| crystal | symmetry | case | expt. | method | result |
|---|---|---|---|---|---|
| tetragonal Lu2Ge2O7 | - | - | - | PBEsol | C33 280.0 GPa; C44 47.92 GPa; Voigt-Reuss-Hill Poisson ratio ν_VRH 0.314; longitudinal sound speed in the polycrystalline material 5.697 km s⁻¹; polycrystalline shear wave velocity 2.969 km s⁻¹; ΘD (elastic) 425.9 K |
| Sc4RuIr | I422 | at 4 GPa | - | r²SCAN | C33 220.6 GPa; C44 16.19 GPa; Voigt-Reuss-Hill Poisson ratio ν_VRH 0.377; longitudinal sound speed in the polycrystalline material 4.913 km s⁻¹; polycrystalline shear wave velocity 2.185 km s⁻¹; ΘD (elastic) 273.8 K |
| Ti4ZrFe5 | P4/mmm, No. 123 | - | - | PBEsol | C33 375.6 GPa; C44 65.34 GPa; Voigt-Reuss-Hill Poisson ratio ν_VRH 0.309; longitudinal sound speed in the polycrystalline material 6.649 km s⁻¹; polycrystalline shear wave velocity 3.494 km s⁻¹; ΘD (elastic) 495.2 K |
| Ba2OTe | P4/nmm | - | Debye temperature = 158 K (calorimetric, T^3 term of heat capacity) | PBEsol | C33 75.68 GPa; C44 10.37 GPa; Voigt-Reuss-Hill Poisson ratio ν_VRH 0.314; longitudinal sound speed in the polycrystalline material 3.316 km s⁻¹; polycrystalline shear wave velocity 1.728 km s⁻¹; ΘD (elastic) 183.4 K |
| MgMnRu2 | R-3m | - | - | PBEsol | C33 343.3 GPa; C44 62.44 GPa; max. Γ phonon freq. (computed cell) 369.9 cm⁻¹; largest on-site spin moment 2.368 μ_B; Voigt-Reuss-Hill Poisson ratio ν_VRH 0.331; longitudinal sound speed in the polycrystalline material 5.727 km s⁻¹ |
| Hf3Ti3CoSb2 | P-62m | on the lattice of Hf3Zr3CoSb2 | - | r²SCAN | C33 133.2 GPa; C44 58.69 GPa; Voigt-Reuss-Hill Poisson ratio ν_VRH 0.236; longitudinal sound speed in the polycrystalline material 4.236 km s⁻¹; polycrystalline shear wave velocity 2.489 km s⁻¹; ΘD (elastic) 298.5 K |
| Cd5SeTe4 | I-4m2, No. 119 | - | - | PBEsol | C33 53.72 GPa; C44 19.93 GPa; Voigt-Reuss-Hill Poisson ratio ν_VRH 0.351; longitudinal sound speed in the polycrystalline material 3.272 km s⁻¹; polycrystalline shear wave velocity 1.567 km s⁻¹; ΘD (elastic) 163.7 K |
| CuVF6 | R-3, No. 148 | - | - | r²SCAN | C33 88.21 GPa; C44 32.02 GPa; Voigt-Reuss-Hill Poisson ratio ν_VRH 0.227; longitudinal sound speed in the polycrystalline material 4.126 km s⁻¹; polycrystalline shear wave velocity 2.453 km s⁻¹; ΘD (elastic) 355.0 K |